PET-OMat-S (machine-learned potential) run on Ca₂H₃Br in P3̄m1, no. 164 finished: lowest optical phonon at the zone centre (negative if imaginary) = 90.78 cm⁻¹
r²SCAN run on thortveitite-type Co₂As₂O₇, at 5 GPa finished: net moment = 0.55 μB per atom
r²SCAN run on alpha-IrV in Cmmm, no. 65 finished: volume = 13.6 Å³ per atom [measured: volume 13.67 Å³/atom (diffraction)]
HSE run on Mn₂TiO₆ in P3̄1m, no. 162 (remark: not the ground state) finished: theoretical band gap = 2.68 eV
DFT-LDA run on AlTaN in P4/nmm, no. 129 finished: energy of formation = -0.83 eV per atom
r2SCAN+rVV10 run on Cd₂Au₂YMg in P3̄m1, no. 164 finished: volume = 20.8 Å³ per atom
HSE run on Na2HfTeO6 in R-3 finished: density = 6.269 g/cm³, mean distance to the nearest neighbour = 2.017 Å, lattice constant a = 5.502 Å, lattice constant c = 13.58 Å, mean distance from the Hf site to its 6 nearest neighbours = 2.066 Å
optB88-vdW run on Au₆ZrSc in P4/mmm, no. 123, in the ScZrRh₆ lattice finished: density of states within about 0.2 eV of the Fermi level = 0.868 states/eV per atom
r²SCAN run on AlTlCu₂S₃Se in P1, no. 1 finished: lowest optical phonon at the zone centre (negative if imaginary) = 61.76 cm⁻¹
HSE run on TiMgF₆ in C2/m, no. 12 (remark: doubtful: it includes the strain energy of another functional's geometry) finished: energy of formation = -3.67 eV per atom
MS0 run on LuSb2O4Cl in P4/mmm finished: hole mass (harmonic mean over directions) = 0.792 m_e
r²SCAN run on kesterite-type SnNiCu₂S₄ finished: density = 4.712 g/cm³, mean distance to the nearest neighbour = 2.280 Å, lattice constant a = 5.370 Å, lattice constant c = 10.58 Å, mean distance from the Ni site to its 4 nearest neighbours = 2.243 Å